First-principles data

compound	symmetry	case	method	remark	calculated E$_{gap}$ [eV]	experiment
Sm$_2$As$_4$O$_9$	P$\bar{1}$	-	hybrid DFT (HSE06)	4f levels left out	4.45	-
AsSe$_2$	C2	-	hybrid DFT (HSE06)	-	1.26	-
chalcopyrite CuAlSe$_2$	I$\bar{4}$2d	-	hybrid DFT (HSE06)	-	2.33	band gap 2.6 eV
Zn$_2$OS	I$\bar{4}$2d	start: r²SCAN	GW (G0W0 from r²SCAN)	-	2.84	ZnO0.5S0.5 (alloy): band gap 2.6 eV (film)
Ge2TeSe	R-3m	-	r²SCAN+rVV10	-	0.21	-
Ba$_3$(AsO$_4$)$_2$	R$\bar{3}$m	-	DD-RSH-CAM with spin-orbit coupling	-	8.30	-
manganese gallium oxide Mn$_3$Ga$_2$O$_8$	C2/m	-	hybrid DFT (HSE06)	-	2.48	-
lead zirconium titanium oxide Pb$_4$ZrTi$_3$O$_{12}$	I4mm	-	hybrid DFT (HSE06)	-	3.33	-
Cu$_3$AsS$_4$	Pmn2$_1$	-	DFT (r2SCAN)	-	0.16	band gap 1.24 eV
scheelite-type NaNdW$_2$O$_8$	I$\bar{4}$	-	hybrid DFT (HSE06)	4f levels left out	5.55	-
La3Co4Si4	I-43m	-	DFT (r2SCAN)	-	0.00	-
ScAlO$_3$ perovskite	Pnma	-	an optimally tuned hybrid	-	7.63	-
lithium copper oxide Li$_3$CuO$_3$	P4$_2$/mnm	-	hybrid DFT (HSE06)	-	2.94	Li3CuO3 (phase not stated): band gap 0.88 eV (298 K, n-type)
SrZn4Te5	P3m1	-	G0W0 with spin-orbit coupling	-	1.74	-
scandium hafnium boride Sc$_7$HfB$_{16}$	P6/mmm	-	DFT (r2SCAN)	-	0.00	-
LiWO$_2$(AsO$_4$)	Pna2$_1$	-	hybrid DFT (HSE06)	-	4.71	-
Pb$_2$TeO$_5$	C2/c	-	DFT (r2SCAN)	-	2.72	-
iridium boride Ir$_8$B	Fm$\bar{3}$m	spin polarisation off	DFT (r2SCAN)	-	0.00	-
(NH4)2C4O6N8·2H2O	P-1	-	GW (G0W0 from r²SCAN)	-	3.73	-
intermetallic Gd$_3$Al$_2$	P4$_2$/mnm	-	DFT (r2SCAN)	-	0.00	-
zirconium titanium carbide Zr$_2$Ti$_2$C$_3$	C2/m	-	DFT (r2SCAN)	-	0.00	-
lead titanium oxide Pb$_2$TiO$_4$	Pnma	-	hybrid DFT (HSE06)	-	3.48	-
BeSnAsP	Cc	-	hybrid DFT (HSE06)	-	1.39	-
intermetallic Zr$_2$TcAu	Fm$\bar{3}$m	-	DFT (r2SCAN)	-	0.00	-
NaGeSbO$_5$	C2/c	-	hybrid DFT (HSE06)	-	4.23	-
CuCd24Zn7O32	Cm	-	hybrid DFT (HSE06)	-	1.19	-
MgZn2Se3	Cc	-	r²SCAN+rVV10	-	2.31	-
magnesium boride MgB$_4$	Pnma	-	hybrid DFT (HSE06)	-	0.69	-
Cu4HfTe4	P-43m	-	hybrid DFT (HSE06)	-	2.14	-
Sr2PdZn	R3m	-	r²SCAN+rVV10	-	0.00	-
CsAuSe2	P4/mbm	-	DFT (r2SCAN)	-	1.11	-
Ag32Sn7MoSe32	Cm	-	hybrid DFT (HSE06)	-	0.76	-